Calculated properties

K2MgBr2I2 in #139; r2SCAN (remark: doubtful); hole effective mass (harmonic mean over directions) 1.405 m_e
BaB2HfO6 in R-3; PET-MAD-S 1.6 (machine-learned potential); average volume per atom 13 Å³/atom; vs expt.: BaB2HfO6 (R3c): volume 13.00 Å³/atom (295 K, diffraction)
Ti-Zn-Sn compound Ti3Zn2Sn in #123, fixed Ti3Zn2Ga cell; HSE06; min. optical phonon freq. at Γ (imag. as negative) 95.57 cm^-1
titanium rhodium arsenide TiRhAs in #189; PET-OMat-S (machine-learned potential); average volume per atom 15 Å³/atom; vs expt.: TiRhAs (Pnma): volume 14.88 Å³/atom (diffraction)